Calculated properties

1. tetragonal KPb2Br5 [I4/mcm, tetragonal]: PBEsol calculated band gap 2.86 eV [experiment: KPb2Br5 (monoclinic, P21/c): optical gap 3.46 eV (optical absorption edge)]
2. beta-Mg2P2O7, +1.6% (001) biaxial strain: PBE+D3(BJ) calculated band gap 5.29 eV
3. trigonal Ga5AlN6 [P3m1, trigonal], +0.8% (0001) biaxial strain: r2SCAN calculated band gap 2.57 eV
4. hexagonal MoVS4 [P-6m2, hexagonal]: PBE calculated band gap 0.00 eV